DFT results

In experiments on MoO3 (Pnma), the density is 4.696 g/cm³ (299 K). In experiments on MoO3 (orthorhombic alpha-MoO3, Pnma), the smallest direct gap is 3.2 eV (nanostructure, diffuse reflectance spectroscopy). We ran HSE06 hybrid DFT on MoO3 (space group Pbcn) and found that its calculated minimum direct energy gap is 2.69 eV and its density ρ is 4.24 g/cm^3.